PET-MAD-S 1.6 (machine-learned potential) gives beta-Ge3N4 (+2% uniaxial strain along [0001]) a volume of 12.4 Å³ per atom. PET-MAD-S 1.6+D3(BJ) (machine-learned potential) gives BiSbSe2Te (P2/m) a volume of 29.7 Å³ per atom. PBE+D3 predicts that the rubidium copper telluride RbCuTe (P4/nmm) (+1% biaxial strain in the (001) plane) has a volume of 29.7 Å³ per atom. SevenNet-0 (machine-learned potential) predicts that NbO2 (I41/amd) (at 6 GPa) has a volume of 12.2 Å³ per atom. As measured, NbO2 (I41/a) at ambient pressure has a volume of 11.72 Å³/atom (diffraction).